Calculated properties

Crystal; Symmetry; System; Theory; Result; experimental value
orthorhombic Pd3Nb; Pmmn, no. 59; -; r2SCAN; "unit-cell edge length a 4.573 Å; b-axis lattice constant 5.502 Å; cell length c 4.873 Å; ρ_calc 11.16 g/cm³; mean distance to the closest neighbouring atom 2.750 Å; mean separation ⟨d⟩ between niobium and its 12 closest neighbors 2.787 Å"; -
orthorhombic NiCo2Zr2; Immm, no. 71; -; r2SCAN; "unit-cell edge length a 3.955 Å; b-axis lattice constant 5.032 Å; cell length c 7.484 Å; ρ_calc 8.003 g/cm³; mean distance to the closest neighbouring atom 2.424 Å; mean separation ⟨d⟩ between nickel and its 4 closest neighbors 2.411 Å"; -
NiSi2; Fm-3m; -; r2SCAN; "unit-cell edge length a 5.386 Å; ρ_calc 4.883 g/cm³; mean distance to the closest neighbouring atom 2.332 Å; mean separation ⟨d⟩ between silicon and its 4 closest neighbors 2.332 Å"; a = 5.406 Å (cubic Fm-3m, diffraction), density 4.828 g/cm³ (X-ray)
Ti2Ir2SiGe; Pmn21; -; r2SCAN; "unit-cell edge length a 3.894 Å; b-axis lattice constant 6.286 Å; cell length c 7.281 Å; ρ_calc 10.82 g/cm³; mean distance to the closest neighbouring atom 2.501 Å; mean separation ⟨d⟩ between iridium and its 4 closest neighbors 2.429 Å"; -
tetragonal AuPdPtTi; I-4m2, no. 119; -; r2SCAN; "unit-cell edge length a 3.980 Å; cell length c 7.847 Å; ρ_calc 14.60 g/cm³; mean distance to the closest neighbouring atom 2.794 Å; mean separation ⟨d⟩ between palladium and its 12 closest neighbors 2.801 Å"; -
orthorhombic CoRu2Sc3; Cmmm, no. 65; -; PBEsol; "unit-cell edge length a 4.437 Å; b-axis lattice constant 13.28 Å; cell length c 3.146 Å; ρ_calc 7.093 g/cm³; mean distance to the closest neighbouring atom 2.700 Å; mean separation ⟨d⟩ between cobalt and its 8 closest neighbors 2.710 Å"; -
Mn2SSe2; -; atomically thin sheet, two layers, turned 180°, Se over Se; r²SCAN+rVV10; "unit-cell edge length a 3.561 Å; mean distance to the closest neighbouring atom 2.504 Å; height difference Δz between the highest and lowest atoms 15.42 Å; centre-to-centre interlayer spacing 9.521 Å"; -
GaInSe2; -; atomically thin sheet, two layers, turned 180°, Se over Se; r²SCAN+D3(BJ); "unit-cell edge length a 3.874 Å; mean distance to the closest neighbouring atom 2.555 Å; height difference Δz between the highest and lowest atoms 14.03 Å; centre-to-centre interlayer spacing 8.950 Å"; -
HgSnSe2; -; atomically thin sheet, two layers, parallel, Se over Sn; r²SCAN+D3(BJ); "unit-cell edge length a 4.215 Å; mean distance to the closest neighbouring atom 2.673 Å; height difference Δz between the highest and lowest atoms 13.01 Å; centre-to-centre interlayer spacing 7.964 Å"; -
tetragonal yttrium platinum borocarbide; I4/mmm, no. 139; -; r2SCAN; "unit-cell edge length a 3.777 Å; cell length c 10.81 Å; ρ_calc 11.05 g/cm³; mean distance to the closest neighbouring atom 1.933 Å; mean separation ⟨d⟩ between platinum and its 4 closest neighbors 2.253 Å"; a = 3.79, c = 10.71 Å
ceria (CeO2); Fm-3m; -; HSE06; "unit-cell edge length a 5.395 Å; ρ_calc 7.282 g/cm³; mean distance to the closest neighbouring atom 2.336 Å; mean separation ⟨d⟩ between cerium and its 8 closest neighbors 2.336 Å"; a = 5.413 Å (fluorite, powder, XRD), density 7.3 g/cm³ (cubic)
tetragonal Zn2GdGe2; I4/mmm, no. 139; -; PBEsol; "unit-cell edge length a 4.019 Å; cell length c 11.33 Å; ρ_calc 7.861 g/cm³; mean distance to the closest neighbouring atom 2.656 Å; mean separation ⟨d⟩ between germanium and its 5 closest neighbors 2.545 Å"; -